First-principles data

[DFT-HSE06] monoclinic K2Ge2Br4ICl (Pm): calculated band-gap energy = 3.17 eV
[DFT-r2SCAN] cubic Hg4P6N12S (I-43m): calculated band-gap energy = 2.38 eV
[DFT-r2SCAN] monoclinic silicon dioxide (P2_1/c): calculated band-gap energy = 6.43 eV [measured: SiO2 (phase not stated): band gap = 9.0 eV (indirect)]
[HSEsol] orthorhombic CoPd (Pnma): calculated band-gap energy = 0.00 eV [measured: Pd0.5Co0.5 (alloy): band gap = 0 eV (metallic, no gap)]
[TPSSh] InSH (Pm): calculated band-gap energy = 2.50 eV
[HSE06+D3(BJ)] monoclinic W2MoS4Te2 (Cm), under uniaxial strain of +2% in the [010] direction, other dimensions fixed: calculated band-gap energy = 1.20 eV
[DD-RSH-CAM] Cs2TaOBr5 (I4mm): calculated band-gap energy = 4.69 eV
[HISS] orthorhombic lithium tetraselenophosphate (Pmn2_1), -2.4% (010) biaxial strain: calculated band-gap energy = 3.33 eV
[mBEEF] rhombohedral CdPbF6 (R-3), external pressure of 6 GPa: calculated band-gap energy = 3.18 eV
[optB86b-vdW] MgCd2SSe2 (Cm): calculated band-gap energy = 1.24 eV
[AM05] vanadium aluminum carbide MAX phase (P6_3/mmc): calculated band-gap energy = 0.00 eV [measured: band gap = 0 eV (MAX phase, a metal, no gap)]
[GW (G0W0 from r2SCAN)] monoclinic C12H6N2O2S2 (P2_1/c), external pressure of 6 GPa: calculated band-gap energy = 1.93 eV
[DFT-HSE06] tetragonal USn3 (P4/mmm), +1.5% (110) biaxial strain: calculated band-gap energy = 0.00 eV [measured: unstrained USn3 (Pm-3m): band gap = 0 eV (a metal, no gap)]
[DFT-HSE06] cubic Hf3Sn (Pm-3m): calculated band-gap energy = 0.00 eV
[DD-r2SCANH] orthorhombic Al3N2As (Cmc2_1), (001)-plane biaxial strain: +2.25%, cell clamped out of plane: calculated band-gap energy = 2.91 eV
[DD-r2SCANH] AuS2Cl (C2221), -0.5% uniaxial strain along [100] (remark: doubtful: the k-points may have missed a band edge, or a crossing of bands): calculated band-gap energy = 1.88 eV
[DFT (LDA)] hexagonal ditantalum nitride (P-31m), +0.75% (0001) biaxial strain: calculated band-gap energy = 0.00 eV [measured: unstrained Ta2N (phase not stated): band gap = 0 eV (metallic, no gap)]
[GFN1-xTB (tight binding)] trigonal Mo2SSe3 (P3m1) (remark: doubtful: it relaxed to a cell whose proportions differ from the given one's by over 8%): calculated band-gap energy = 0.80 eV
[DFT-HSE06] SrCaPd2O6 (Amm2), -0.8% uniaxial strain along [010]: calculated band-gap energy = 2.21 eV
[rVV10] monoclinic perfluoropentacene (C2/m), external pressure of 8 GPa: calculated band-gap energy = 1.95 eV [measured: C22F14 (P21/c): optical gap = 1.78 eV (film, spectroscopic ellipsometry)]
[DD-RSH-CAM] trigonal SrB2O3F2 (P31m): calculated band-gap energy = 11.52 eV
[RS-DDH] trigonal Sr3Al3Si2SbO14 (P321), -0.75% (0001) biaxial strain: calculated band-gap energy = 7.49 eV
[DFT-r2SCAN] cubic SrPtPb (P2_13): calculated band-gap energy = 0.00 eV
[DFT-HSE06] tetragonal HfZrCo2Au2Zn2 (P-4m2): calculated band-gap energy = 0.00 eV
[DFT-PBEsol] cubic barium zinc tungstate (Fm-3m): calculated band-gap energy = 2.94 eV
[r2SCAN+rVV10] trigonal Ta2MoS4Te2 (P3m1): calculated band-gap energy = 0.00 eV
[DFT-HSE06] tetragonal gadolinium ditelluride (P4/nmm), uniaxial [001] strain of +2%: calculated band-gap energy = 0.00 eV
[DFT-r2SCAN] trigonal CoAu3Sn4 (P-3m1): calculated band-gap energy = 0.00 eV
[r2SCAN+D3(BJ)] monoclinic C6Br3F3 (C2/c): calculated band-gap energy = 3.17 eV
[DFT-PBEsol] tetragonal Cs2Lu2Bi2S (I4/mmm): calculated band-gap energy = 0.00 eV
[DFT-r2SCAN] monoclinic Co6HfZr2Si6 (C2/m), shear strain of +3.6% between the [010] and [001] directions: calculated band-gap energy = 0.00 eV
[LAK] orthorhombic TaNb2VN4 (Pmm2), external pressure of 6 GPa: calculated band-gap energy = 0.00 eV